Computed values

## orthorhombic BrClIn<sub>2</sub>O<sub>2</sub> (Pmm2, #25), [100], [001] shear strain component = +0.75%
r2SCAN+rVV10 results
calculated smallest direct gap: 2.704 eV

## tetragonal NbO<sub>6</sub>Sr<sub>2</sub>Ti (P4/mmm, #123), pressure: 9 GPa
DFT (PBEsol) results
volume: 12 Å³ per atom

## orthorhombic La<sub>2</sub>O<sub>7</sub>TaY (Cmmm, #65), pressure: 10 GPa
DFT (PBEsol) results
calculated smallest direct gap: 3.015 eV

## Se<sub>4</sub>SnTi, 2D slab
DFT (r2SCAN) results
work function: 5.8 eV

## rhombohedral PbSi<sub>6</sub>Sn (R3m, #160), -1.5% (0001) biaxial strain
PET-MAD-S 1.6 (machine-learned potential) results
energy relative to the unstrained cell: 5.343 meV/atom
mean in-plane stress, positive in tension: -2.388 GPa

## rhombohedral ordered Sn<sub>0.2</sub>Si<sub>0.8</sub>C (R3m, #160), +1% (10-10) biaxial strain
DFT (LDA) results
volume: 11 Å³ per atom

## orthorhombic ordered Ge<sub>0.25</sub>Si<sub>0.75</sub> (Pmc2<sub>1</sub>, #26), [001], [100] shear strain component = +4.5%
hybrid DFT (HSE06) results
calculated smallest direct gap: 0.919 eV

## hexagonal MoNbSe<sub>4</sub> (P-6m2, #187), -1.2% (0001) biaxial strain
r2SCAN+rVV10 results
remark: doubtful: the differences between the cells may be largely numerical noise or rounding
density of states within about 0.2 eV of the Fermi level: 0.448 states/eV per atom

## trigonal AlBN<sub>2</sub> (P-3m1, #164), pressure: 0.5 GPa
PBE+D3(BJ) results
hole mass (harmonic mean over directions): 2.571 m_e

## cubic CoFeNbSi (F-43m, #216)
DFT (PBEsol) results
net magnetic moment: 0.5 μB per atom

## rhombohedral GeMg<sub>2</sub>O<sub>6</sub>Si (R3, #146)
DFT (r2SCAN) results
volume: 9 Å³ per atom

## rock-salt BaS (Fm-3m), at 0.5 GPa
PET-OMat-S (machine-learned potential) results
volume: 33 Å³ per atom
experimental value: BaS (Fm-3m) at ambient pressure: volume = 32.58 Å³/atom (diffraction)

## MnWO4 (P2/c), +3% biaxial strain in the (100) plane
DFT (PBE) results
largest spin moment on one atom: 4.444 μB
experimental value: unstrained MnWO4 (P2/c): ordered moment = 4.42 μB (for Mn)

## trigonal Al<sub>4</sub>As<sub>2</sub>PSb (P3m1, #156)
DFT (r2SCAN) results
volume: 24 Å³ per atom

## trigonal Lu<sub>2</sub>O<sub>9</sub>Sc<sub>3</sub>Y (P3m1, #156)
DFT (PBEsol) results
formation energy: -3.5 eV per atom

## WMoS6 (P4mm)
DFT (PBEsol) results
density of states within about 0.2 eV of the Fermi level: 0.269 states/eV per atom

## Zr3VC4 (Pm-3m), -1% biaxial strain in the (110) plane
WC results
density of states within about 0.2 eV of the Fermi level: 0.345 states/eV per atom

## zinc blende CdSe (F-43m, #216)
DFT (PBEsol) results
lattice constant a: 6.089 Å
density: 5.630 g/cm³
mean distance to the nearest neighbour: 2.637 Å
shortest distance from Se to its first shell of neighbours: 2.637 Å
longest distance from Se to its first shell of neighbours: 2.637 Å
experimental value: a = 6.05 Å (β (cubic)), density = 5.74 g/cm³ (zincblende, 300 K)

## 2H-GaSb
DFT (PBE) results
volume: 30 Å³ per atom

## trigonal CaMn<sub>3</sub>Te<sub>4</sub> (P-3m1, #164)
DFT (PBEsol) results
remark: not the ground state
formation energy: -0.4 eV per atom

## Ru2CoNi2Si10 (R3m), at 8 GPa
DFT (PBEsol) results
density of states within about 0.4 eV of the Fermi level: 0.317 states/eV per atom

## tetragonal O<sub>6</sub>ReW (P4/mmm, #123)
revPBE results
density of states within about 0.2 eV of the Fermi level: 0.168 states/eV per atom
shear modulus (Hill average): 125.8 GPa
Young's modulus (Hill average): 321.5 GPa
elastic constant C11: 633.6 GPa
elastic constant C12: 45.95 GPa
elastic constant C13: 47.17 GPa

## bcc In
WC results
density of states within about 0.2 eV of the Fermi level: 0.462 states/eV per atom
mean Fermi velocity: 15.06 10⁵ m/s

## trigonal AlCuNi (P3m1, #156)
DFT (PBE) results
density of states at the Fermi level: 0.499 states/eV per atom
mean Fermi velocity: 5.218 10⁵ m/s

## Li2TaSbO6 (P4/m)
MS2 results
mean electron effective mass: 0.37 electron masses

## rhombohedral ordered AlP<sub>0.5</sub>As<sub>0.5</sub> (R3m, #160), -0.5% axial strain in the [0001] direction
DFT (PBEsol) results
volume: 22 Å³ per atom

## rhombohedral FeNi<sub>3</sub> (R-3m, #166)
DFT (r2SCAN) results
density of states within about 0.2 eV of the Fermi level: 0.962 states/eV per atom
mean Fermi velocity: 3.344 10⁵ m/s
spin polarisation near the Fermi level: -71.07 %
largest spin moment on one atom: 2.864 μB
experimental value: FeNi3 (Pm-3m): ordered moment = 3 μB (for Fe, ordered alloy, approximate value, neutron scattering)

## orthorhombic AsGa<sub>3</sub>PSb (Imm2, #44)
r2SCAN+D3(BJ) results
remark: without LO-TO splitting
highest zone-center phonon frequency: 344 cm⁻¹

## GeSi2N4 (Pm), +2% biaxial strain in the (001) plane
DFT (PBE) results
lattice constant a: 7.966 Å
lattice constant b: 3.055 Å
lattice constant c: 7.795 Å
density: 3.755 g/cm³
mean distance to the nearest neighbour: 1.773 Å
shortest distance from Ge to its first shell of neighbours: 1.849 Å

## hexagonal Co<sub>9</sub>Mg<sub>5</sub>P<sub>7</sub> (P-6, #174)
DFT (r2SCAN) results
density of states within about 0.4 eV of the Fermi level: 0.610 states/eV per atom

## trigonal C<sub>3</sub>Ge<sub>5</sub> (P3m1, #156)
GFN1-xTB (tight binding) results
bulk modulus: 102 GPa

## TiS2 (P-3m1)
DFT (LDA) results
remark: doubtful: it includes the strain energy of another functional's geometry
formation energy: -1.5 eV per atom
experimental value: formation enthalpy = -407 kJ/mol (powder, thermochemical tables of Kubaschewski et al.)